DFT results

According to rev-vdW-DF2, a (100) film of CaNiCN (about 9 Å thick (on the ordered crystal's own axes)) has a DOS near EF (about ±0.2 eV) of 0.461 states/eV per atom.
At the r2SCAN+SOC level, TaMoS₃Se (space group P3m1) shows a DOS near EF (about ±0.4 eV) of 0.330 states/eV per atom.
At the optB86b-vdW level, ScIn2AlGaN5 (space group Cm) shows a theoretical bandgap energy of 1.41 eV.
According to r²SCAN, Be₃N₂ (triberyllium dinitride) (space group P6₃/mmc) has a volume per atom of 6.8 Å³ per atom. When Be3N2 (Ia-3) is measured, the volume is 6.75 Å³/atom (diffraction).
According to PET-OMAD-S+D3(BJ) (machine-learned potential), K₂NaLiAg₄I₈ (space group P222) has a volume per atom of 31.5 Å³ per atom.
At the r²SCAN level, V₃B₃C (space group Cmcm) shows a volume per atom of 8.5 Å³ per atom.
At the PBEsol level, YSc₂Hf₃C₅N (space group P1) shows a formation energy per atom of -0.87 eV per atom.
At the r2SCAN+D3(BJ) level, a nanosheet of Hf₃S₂Se₂Te₂ (space group C2) (1L) shows a harmonic average of the effective mass of holes over crystal directions of 0.211 m_e.
At the r²SCAN level, substitutional Zn on the Al site (Zn_{Al}) in Sr₂CaPt₇Al₂ (space group C2/m) (1 out of 6) shows a ΔE_sub of 1.07 eV.
At the optB88-vdW level, Mn3Co2IrSi6 (space group C2/m) shows a DOS near EF (about ±0.4 eV) of 0.398 states/eV per atom.
According to r²SCAN, the (001) surface of Pt6Ni5P (space group Immm) (11.5 Å film) has a magnetization M of 0.48 Bohr magnetons per atom.
According to r²SCAN, the (101̄0) face of La₃CoAl₃Sn₂ (space group P6̄2m) (12.8 Å thin film) has a theoretical bandgap energy of 0.00 eV.
According to HSE06, Ag₂CdSnTeS₂Se (space group Cm) has an average distance d_avg from S to the 4 nearest atoms of 2.542 Å and an average distance d_avg from Te to the 4 nearest atoms of 2.784 Å.
According to mBEEF, the (110) face of Zn₂PAt (space group I4̄2d) (6.3 Å thin film) has an E_vac − E_CBM of 3.87 eV.
At the r2SCAN+SOC level, substitutional Hg on the Ga site (Hg_{Ga}) in YCoGa (space group P31m) (1 out of 9) (remark: doubtful: the cells may differ in a second way, such as a distortion that only some of them made, so their differences needn't come from the stated change) shows a DOS near EF (about ±0.4 eV) of 0.815 states/eV per atom.
At the optB88-vdW level, substitutional Ta on the Nb site (Ta_{Nb}) in NbWMoS₆ (space group P3m1) (1 out of 4) (remark: doubtful: it includes the strain energy of another functional's geometry) shows a ΔE_sub of -0.19 eV.
At the r2SCAN+rVV10 level, substitutional Ni on the Si site (Ni_{Si}) in LaPdGa₂Si (space group C2) (1 out of 5) shows a ΔE_sub of 0.77 eV.
At the HSE06 level, Nb3Au (space group Pm-3n) (remark: doubtful: it includes the strain energy of another functional's geometry) shows a formation energy per atom of -0.11 eV per atom.
At the vdW-DF level, the (11-20) surface of Ta6Nb (space group R-3) (12.3 Å film) (remark: doubtful: it includes the strain energy of another functional's geometry) shows a surface formation energy of 2.65 J/m^2.
According to LDA, the (100) face of ZrTiCu (space group P4/nmm) (6.1 Å thin film) (remark: doubtful: it includes the strain energy of another functional's geometry) has a surface formation energy of 2.30 J/m^2.
According to MS-PBEl, CsKNa₂Te₂ (space group P3̄m1) has a harmonic average of the effective mass of holes over crystal directions of 0.863 m_e.
At the HISS level, Pt6Ga8Ge (space group R-3) shows a DOS near EF (about ±0.4 eV) of 0.171 states/eV per atom.
According to PBEsol, the (010) surface of Sr3Au4Al2 (space group C2/m) (6.9 Å film) has a surface formation energy of 0.92 J/m^2.
At the optB88-vdW level, substitutional Ni on the Zr site (Ni_{Zr}) in Zr₃O (space group P6₃22) (1 out of 18) (remark: doubtful: it includes the strain energy of another functional's geometry) shows a ΔE_sub of 1.18 eV.
According to PBEsol, the (001) surface of Ru4Ni (space group Immm) (6.5 Å film) has a surface formation energy of 3.10 J/m^2.
At the SevenNet-l3i5 (machine-learned potential) level, a neutral Ga antisite on the Rh site (Ga_{Rh}) (4-fold site) in Ca₂Rh₃NiGa₄ (space group P4̄m2) (30-atom simulation cell, with respect to the elemental phases) shows an energy of formation of 0.89 eV.
At the LDA level, Li₂SeI₆ (space group R3̄) shows a theoretical smallest valence-to-conduction band gap at the same k-point of 1.638 eV.
According to r²SCAN, substitutional Cu on the Ta site (Cu_{Ta}) in A15 Ta₃Au (1 out of 24) has a ΔE_sub of 0.52 eV.
At the HSE06@PBE level, a neutral S-site vacancy (V_{S}) (next to 4 Zn) in MgZn₂S₃ (space group I4̄m2) (30-atom simulation cell) shows a theoretical largest gap near EF of 3.058 eV and a theoretical energy gap between occupied and unoccupied states of 3.058 eV.
According to PET-OMat-S (machine-learned potential), the (100) surface of Pt3Si (space group Pnma) (13.8 Å film) has a surface formation energy of 1.50 J/m^2.
At the GW (G0W0@r2SCAN) level, HfZr₂TiS₄O₄ (space group C2) shows a theoretical bandgap energy of 1.67 eV.
At the SevenNet-l3i5 (machine-learned potential) level, the (010) face of IrCoNiAl₃ (space group Amm2) (6.2 Å thin film) shows a surface formation energy of 1.59 J/m^2.